Simulation summary

compound, symmetry, case, functional, remark, result, experiment
CsAuP, Cmce, -, r²SCAN+rVV10, -, calculated direct band gap 1.52 eV, -
tetragonal V2ScYO8, I-4m2, -, HSE06, -, calculated direct band gap 4.31 eV, -
monoclinic Ti2Si2O7, C2/m, spin polarisation off, r²SCANh, -, calculated direct band gap 1.51 eV; density ρ 3.67 g/cc, -
tetragonal Al2GeSe, I-42d, -, HSE06, -, calculated direct band gap 2.00 eV, -
La3Sc5O12, Ia-3d, -, HSE06, -, calculated direct band gap 5.22 eV, -
hexagonal La2O3, P-3m1, -, HSE06, -, calculated direct band gap 5.40 eV; calculated energy gap including spin-orbit interaction 5.26 eV; density ρ 6.62 g/cc; energy relative to the most stable decomposition products 19 meV atom⁻¹, "band gap 6.0 eV (indirect, approximate), density 6.51 g/cm³ (approximate); La2O3 (C-form, Ia-3): optical gap 5.6 eV (film, onset of strong absorption, UV absorption edge)"
cubic V2Tb2O7, Fd-3m, -, r²SCAN+U, 4f levels left out, calculated direct band gap 0.64 eV, -
tetragonal ZrMgN2, I41/amd, -, HSE06, -, calculated direct band gap 1.61 eV; calculated energy gap including spin-orbit interaction 1.58 eV; density ρ 5.26 g/cc; energy relative to the most stable decomposition products -105 meV atom⁻¹, -
monoclinic HoRbBr4, C2/c, -, HSE06, 4f levels left out, calculated direct band gap 5.34 eV, -
pyrite-type CdSe2, -, -, HSE06, -, calculated direct band gap 1.72 eV; calculated energy gap including spin-orbit interaction 1.47 eV, -
cubic HfNiF6, Fm-3m, -, HSE06, -, calculated direct band gap 6.66 eV; calculated energy gap including spin-orbit interaction 6.60 eV; density ρ 4.54 g/cc; energy relative to the most stable decomposition products -28 meV atom⁻¹, -
perovskite samarium scandium oxide, -, -, HSE06, 4f levels left out, calculated direct band gap 6.26 eV; calculated energy gap including spin-orbit interaction 6.25 eV, "SmScO3 (Pnma): optical gap 5.55 eV (from extrapolating the direct absorption edge, at an unstated temperature, by spectroscopic ellipsometry, on a film)"